DFT results

PET-OMAD-S (machine-learned potential) predicts that orthorhombic Al3AsSb2 in Imm2 (remark: without LO-TO splitting) has a top zone-centre optical mode of 338 cm⁻¹.

PET-OMat-S (machine-learned potential) predicts that IrCu2 in I4/mmm (remark: without LO-TO splitting) has a top zone-centre optical mode of 237 cm⁻¹.

DFT-PBE predicts that a sheet of CaPb3I8 (+0.75% biaxial strain in its plane) (remark: without LO-TO splitting) has a top zone-centre optical mode of 161 cm⁻¹.

MACE-MPA-0 (machine-learned potential) predicts that KLaSn2O6 in I-42m (remark: without LO-TO splitting) has a top zone-centre optical mode of 697 cm⁻¹.

SevenNet-l3i5 (machine-learned potential) gives cubic SrTiO3 in Pm-3m (+1% uniaxial strain along [111]) (remark: without LO-TO splitting) a top zone-centre optical mode of 507 cm⁻¹. In the lab, unstrained SrTiO3 (cubic perovskite, Pm-3m) shows a highest zone-centre phonon of 546.1 cm⁻¹ (single crystal, 300 K, FTIR reflectivity).

SevenNet-0 (machine-learned potential) predicts that CsAuC2N2 in R-3 (remark: without LO-TO splitting) has a top zone-centre optical mode of 2158 cm⁻¹.

EAM (force field) gives L12 CuNi3 (pressurized to 6 GPa) (remark: without LO-TO splitting) a top zone-centre optical mode of 329 cm⁻¹.

GFN1-xTB (tight binding) predicts that wurtzite indium monoarsenide (ε_biax = -0.5% in the (0001) plane) (remark: without LO-TO splitting) has a top zone-centre optical mode of 234 cm⁻¹. As measured, InAs (P63mc) has a highest zone-centre phonon of 217.2 cm⁻¹ (nanostructure, 78 K, Raman scattering).

PET-OMat-S (machine-learned potential) gives TmSb in Fm-3m (remark: without LO-TO splitting) a top zone-centre optical mode of 130 cm⁻¹.

DFT-PBEsol predicts that trigonal ordered Ge0.75Si0.25 in P3m1 ((0001)-plane biaxial strain: +1.5%, cell clamped out of plane) (remark: without LO-TO splitting) has a top zone-centre optical mode of 383 cm⁻¹.

PET-OMat-S+D3(BJ) (machine-learned potential) predicts that monoclinic In5N2As3 in C2 (remark: without LO-TO splitting) has a top zone-centre optical mode of 486 cm⁻¹.

DFT-PBEsol gives β-brass (CuZn) (remark: without LO-TO splitting) a top zone-centre optical mode of 210 cm⁻¹.

PET-MAD-S 1.6 (machine-learned potential) gives orthorhombic titanium orthosilicate (TiSiO4) in Cmmm (remark: without LO-TO splitting) a top zone-centre optical mode of 867 cm⁻¹.

DFT-PBEsol gives B2 YRh in Pm-3m ([001] axis strained uniaxially by -0.75%) (remark: without LO-TO splitting) a top zone-centre optical mode of 147 cm⁻¹.

PET-OMat-S (machine-learned potential) gives orthorhombic TiTaCoAl in Pmmm (remark: without LO-TO splitting) a top zone-centre optical mode of 391 cm⁻¹.

PET-OMat-S (machine-learned potential) gives tetragonal LaVO2S in P4/mmm (remark: without LO-TO splitting) a top zone-centre optical mode of 470 cm⁻¹.